Calculated properties

hexagonal molybdenum ditelluride; optB88-vdW; atomic volume 27.5 Å^3/atom; vs lab value: volume = 24.96 Å³/atom (diffraction)
HfNbRuZn [I4/mmm]; DFT (r2SCAN); atomic volume 16.6 Å^3/atom
LiSrAs [P6_3/mmc]; hybrid DFT (HSE06); atomic volume 23.7 Å^3/atom; vs lab value: LiSrAs (Pnma): volume = 23.13 Å³/atom (295 K, diffraction)
EuAg5 [F-43m]; DFT (PBEsol); atomic volume 19.5 Å^3/atom; vs lab value: EuAg5 (P6/mmm): volume = 21.17 Å³/atom (diffraction)
manganese telluride [Cmc2_1]; SevenNet-0 (machine-learned potential) (remark: doubtful); atomic volume 32.4 Å^3/atom; vs lab value: MnTe (P63/mmc): volume = 25.70 Å³/atom (300 K, diffraction)
SnPb2O4 [P1], (001)-plane biaxial strain: +1.5%; rVV10; atomic volume 18.7 Å^3/atom
Pb3SeTe2 [Immm], (001)-plane biaxial strain: +1%; hybrid DFT (HSE06); atomic volume 33.3 Å^3/atom
Ti6Sc2O [P-3m1]; MACE-MPA-0 (machine-learned potential); atomic volume 16.9 Å^3/atom
YPt3P [P4mm]; DFT (PBEsol); atomic volume 17.0 Å^3/atom
TiW [Cmmm]; DFT (PBEsol); atomic volume 15.6 Å^3/atom
PdCu4 [I4/m], uniaxially strained by +0.75% along [001]; r2SCAN+SOC; atomic volume 12.2 Å^3/atom; vs lab value: unstrained PdCu4 (P42/m): volume = 12.44 Å³/atom (diffraction)
InGaAl2P2Sb2 [P2]; hybrid DFT (HSE06); atomic volume 25.8 Å^3/atom